Simulation summary

formula, space group, system, functional, result, experiment
KNaMg2H3F3, R32, -, the Bethe-Salpeter equation (on r2SCAN's bands), Bethe-Salpeter binding energy Eb of the first singlet exciton 1.292 eV; singlet–triplet energy gap ΔEST 501.8 meV, -
CaPbSn, No. 160, -, r²SCAN, volume 33 Å3/atom, -
Rb9Tl7V8O28, No. 156, -, r²SCAN, separation ΔE between the top valence band and the next lower band at the hole band edge 0.64 eV; closest approach in energy of the next band to the lowest conduction band in the vicinity of the CBM 0.00 eV; minimum energy spacing between the highest and second-highest valence bands near the band edge 0.48 eV; magnitude of the exchange splitting of the conduction band edge 0.00 eV; energy separation between the VBM and the opposite-spin valence band edge 0.00 eV, -
α-SnSe, Pnma, -, vdW-DF-cx, D_calc 6.26 g/cm³; E_hull (compound itself excluded from the hull) -88 meV atom⁻¹, "density 6.18 g/cm³ (orthorhombic distorted rock salt, 300 K)"
DyTaOs2, No. 225, -, r²SCAN, D_calc 17.29 g/cm³; E_hull (compound itself excluded from the hull) 104 meV atom⁻¹; Fermi-level density of states 0.12 per eV per atom, -
LiNiIrGe, F-43m, -, r²SCAN, D_calc 11.40 g/cm³; cohesive energy 4.68 eV atom⁻¹; Fermi-level density of states 0.416 per eV per atom, -
Y2Se3Br, C2/m, -, HSE, computed band-gap energy 2.0 eV, -
dolomite-type CaSn(BO3)2, -, "gap: HSE06, wavelength: 589, thickness: 500", "an independent-particle absorption spectrum (r2SCAN, shifted to HSE06's gap)", Abbe no. 61.3, -
SrSiN2, No. 122, -, r2SCAN+rVV10, volume 13 Å3/atom, "SrSiN2 (P21/c): volume 13.71 Å³/atom (150 K, diffraction)"
ordered Sr0.5Ca0.5SiP2, No. 82, -, DD-r2SCANH with spin-orbit coupling, lowest direct band-to-band transition energy minus band gap in DD-r2SCANH 0.00 eV, -
alpha-ZrSi, Pnma, -, "PBEsol, Reuss's bound at 300 K", PBEsol Reuss bulk modulus KR at 300 K 147 GPa, -
Pd6BTe2, No. 189, -, GGA-PBE, volume 16 Å3/atom, -